Simulation summary

C12H8AgN5O3 [C2, monoclinic], at 4 GPa / rVV10 / volume: 9 Å³/atom [experimental value: C12H8AgN5O3 (C2) at ambient pressure: volume 11.46 Å³/atom (293 K, diffraction)]